When As2 In2 Sr1(11-20) [P63/mmc, hexagonal] (8.6 Å film) is calculated with PBEsol, the E_vac − E_VBM is 3.65 eV.
When Ag6 Bi1 Sb1 Se6 [R3, rhombohedral] is calculated with AM05, the formation energy per atom is -0.07 eV per atom.
We ran PBE on Ni1 Pt1 Si2(010) [Pmc21, orthorhombic] (5.7 Å film) and found that its vacuum work function is 4.75 eV.
We ran SevenNet-l3i5 (machine-learned potential) on As2 Mo1 Nb1(11-20) [P-6m2, hexagonal] (9.5 Å film) and found that its specific surface energy is 0.86 J m-2.
We ran PBEsol on As1 Br1 Cu2(11-20) [P3m1, trigonal] (5.3 Å film) and found that its CBM depth below vacuum is 4.50 eV.
We ran PBE+D3 on the (010) surface of Al2Cu [Cmcm] (11.7 Å film) (remark: doubtful: it includes the strain energy of another functional's geometry) and found that its specific surface energy is 1.56 J m-2.
When the (11-20) surface of CaAl2PbSi [P3m1] (8.7 Å film) is calculated with PBEsol, the calculated smallest valence-to-conduction band gap at the same k-point is 0.383 eV.
We ran SevenNet-l3i5 (machine-learned potential) on Fe1 Mn1 Ni2 [P4/mmm, tetragonal] and found that its incompressibility is 149 GPa.
We ran PBE+D3 on hexagonal lanthanum oxysulfide(11-20) [P-3m1, trigonal] (4.1 Å film) and found that its calculated smallest valence-to-conduction band gap at the same k-point is 2.990 eV.
When Li1 P1 Se2 [Cc, monoclinic] is calculated with PET-MAD-S 1.6 (machine-learned potential), the incompressibility is 21 GPa.
When Bi2 Ge1 Te4 (R-3m) is measured, the optical gap is 0.23 eV (298 K). When Bi2 Ge1 Te4 [R3m, rhombohedral] is calculated with r2SCAN+rVV10, the calculated E_gap is 0.38 eV.
We ran LAK on a neutral Si monovacancy (site 2 of 5) in ordered Ge0.5Si2.5N4 [Pm, monoclinic] (28-atom cell) and found that its total magnetic moment per cell is 4 μB and its highest spin magnetic moment among all atomic sites is 0.752 μB.
When ordered Ga0.5Al0.5As(100) [Pmn21, orthorhombic] (6.1 Å film) is calculated with HSE06@PBE, the CBM depth below vacuum is 4.66 eV.
When an Ag-on-Pd substitution in Pd1 Pt1 Si1 [F-43m, cubic] (1 in 8) is calculated with PBE, the cell parameter a is 5.750 Å, the average nearest-neighbor distance at the 4-coordinate dopant site is 2.548 Å and the change in average atomic volume is 1.014 %.
When Ag substituting for Zn in Mg3ZnS4 [Pm-3m] (1 in 4) is calculated with PW91 (remark: doubtful), the total magnetic moment per cell is 0.003 μB and the highest spin magnetic moment among all atomic sites is 0.001 μB.
We ran PBEsol on a Li-on-Zn substitution in Cd1 Mg1 O3 Zn1 [Cm, monoclinic] (1 in 6) and found that its calculated maximum gap around the Fermi energy is 1.085 eV and its calculated occupied-unoccupied gap is 0.000 eV.
We ran PBE on an As-on-S substitution in ordered BeSe0.75S0.25 [P-43m, cubic] (1 in 4) and found that its cell parameter a is 5.123 Å, its average nearest-neighbor distance at the 4-coordinate dopant site is 2.229 Å and its change in average atomic volume is 1.050 %.
When PtSi (Pnma) is measured, the work function is 5.4 eV (300 K). We ran LDA on MnP-type platinum silicide(100) (8.4 Å film) and found that its vacuum work function is 5.19 eV.
When WMo3S6Se2 [Cm] is calculated with optB86b-vdW, the calculated maximum gap around the Fermi energy is 0.726 eV and the calculated occupied-unoccupied gap is 0.726 eV.
We ran PET-OMat-S (machine-learned potential) on a Pb-on-In substitution (next to 1 As and 3 Sb) in Al1 As1 In2 Sb2 [P3m1, trigonal] (under +2% of biaxial strain in the (0001) plane (on the ordered crystal's own axes), 1 in 8) and found that its ΔE_sub is 0.75 eV.
When C1 Ge3(11-20) [P-6m2, hexagonal] (5.5 Å film) is calculated with PET-OMat-S (machine-learned potential), the specific surface energy is 0.23 J m-2.
We ran PBEsol on Ge1 Ni1 Ti1 V1(100) [Pmn21, orthorhombic] (6.3 Å film) and found that its magnetic moment per atom is 0.26 Bohr magnetons per atom.
Measurements on bulk N1 O1 Ta1 (C2/m) find an optical gap of 2.15 eV (roughly, at an unstated temperature). We ran PW91 on N1 O1 Ta1(100) [C2/m, monoclinic] (6.2 Å film) and found that its calculated E_gap is 2.41 eV.
When Ta2O5 (Amm2) is measured, the band gap is 4.0 eV (powder, diffuse reflectance). When tantalum pentoxide [Cmmm, orthorhombic] is calculated with LDA, the calculated smallest valence-to-conduction band gap at the same k-point is 2.674 eV.